Computed values

When Si5GeN8 (space group No. 9) (ε_biax = -1% in the (001) plane) is calculated with GFN1-xTB (tight binding), the average volume per atom is 11.5 Å³ per atom.
We ran r2SCAN on AgInSn2 (space group No. 187) and found that its average volume per atom is 26.0 Å³ per atom.
We ran PBEsol on CoAgAl2 (space group No. 123) (ε_[001] = +1%, uniaxial) and found that its average volume per atom is 13.6 Å³ per atom.
We ran MACE-MPA-0 (machine-learned potential) on Mn2IrCoGe2 (space group No. 187) (ε_biax = +2% in the (0001) plane) and found that its average volume per atom is 14.0 Å³ per atom.
We ran PBE on SiO2 (space group No. 70) (ε_[100] = +1%, uniaxial) and found that its average volume per atom is 14.1 Å³ per atom. In the lab, unstrained SiO2 (P3221) shows a volume of 12.56 Å³/atom (diffraction).
We ran PBE on Y2ZnSe4 (space group P3m1) (at 1.5 GPa) and found that its average volume per atom is 31.6 Å³ per atom.
When GeBi2Se2Te2 (space group No. 119) is calculated with PBE, the average volume per atom is 31.8 Å³ per atom.
When ScAlN2 (space group No. 166) (ε_[11-20] = +3%, uniaxial) is calculated with optB88-vdW, the average volume per atom is 10.1 Å³ per atom.
When Ti3CN2 (space group P-3m1) (+1% biaxial strain in the (11-20) plane) is calculated with PET-OMAD-S (machine-learned potential), the average volume per atom is 9.6 Å³ per atom.
When CdSn5Se6 (space group Cmm2) (-0.5% uniaxial strain along [010]) is calculated with rVV10, the average volume per atom is 28.9 Å³ per atom.
When AgBiO2 (space group No. 194) is calculated with PBE, the average volume per atom is 18.9 Å³ per atom.
When CsGa7 (space group No. 166) (ε_[0001] = -1%, uniaxial) is calculated with PET-OMat-S (machine-learned potential), the average volume per atom is 23.8 Å³ per atom. In the lab, unstrained CsGa7 (R-3m) shows a volume of 22.97 Å³/atom (diffraction).